Calculations on the (010) surface of MoFe in Cmme (4.2 Å film) with DFT-PBE (remark: doubtful: it includes the strain energy of another functional's geometry) yield a surface energy per unit area of 2.45 J m-2.
With DFT (LDA), we obtain for the Cu2Sb-type MnAlGe(001) surface (5.8 Å film) a largest atomic spin magnetic moment of 2.002 Bohr magnetons.
Calculations on a two-dimensional structure of In2SbI in P63mc, no. 186 (2 layers) with r2SCAN+D3(BJ) yield a cleavage energy E_cl of 0.22 J m-2.
With r2SCAN+D3(BJ), we obtain for a two-dimensional structure of Sb2Se3 in Pnma, no. 62 (2 layers) an IP of 5.13 eV. As measured, Sb2Se3 (orthorhombic, Pbnm setting, Pnma) has an ionisation energy of 5.13 eV ((100) face, XPS valence band edge and secondary electron cut-off).
Calculations on the point defect V_As⁰ in ordered GaAs0.25Sb0.75 in R3m, no. 160 (32-atom cell, from the pure elements) with PET-OMat-S (machine-learned potential) yield a defect formation energy of 2.50 eV.
Calculations on the point defect N_C (site 2 of 3) in SnC in P63mc, no. 186 (1 in 24) with DFT-HSE06 yield a theoretical occupied-unoccupied gap of 0.000 eV.
With SCAN, we obtain for the point defect In_Si (next to 2 Hf, 6 Si and 4 Ti) in ordered Hf0.25Ti0.75Si2 in Amm2, no. 38 (12.5% In) a density of states N(E) averaged over approximately E_F ± 0.4 eV of 0.272 states/eV per atom.
With PET-OMAD-S (machine-learned potential), we obtain for Ti2CN in R-3m, no. 166 an average volume per atom of 9.6 Å³/atom.
Calculations on RbNaBeF4 in P63, no. 173 with PET-MAD-S 1.6 (machine-learned potential) yield a ΔE_f of -3.27 eV/atom.
With DFT-PBEsol, we obtain for Pt2Si in I4/mmm, no. 139 a density of states N(E) averaged over approximately E_F ± 0.4 eV of 0.269 states/eV per atom.
With r2SCAN+rVV10, we obtain for the point defect Hf_Ta (site 3 of 3) in Ta3VO10 in Amm2, no. 38 (1 in 9) (remark: doubtful: it includes the strain energy of another functional's geometry) a substitutional energy of 0.76 eV.
Calculations on HfTaZr6Si8 in Pm, no. 6 with rVV10 yield a density of states N(E) averaged over approximately E_F ± 0.4 eV of 0.321 states/eV per atom.